Computed values

tetragonal Zr-Pd-Zn compound ZrPd5Zn (P4/mmm, no. 123) by DFT (r2SCAN) => bulk modulus 154 GPa
stannite CZGeSe (I-42m, no. 121), +3% [110] uniaxial strain by r²SCAN+rVV10 => volume 22 Å3/atom [experimental value: unstrained Cu2ZnGeSe4 (I-42m): volume = 21.73 Å³/atom (diffraction)]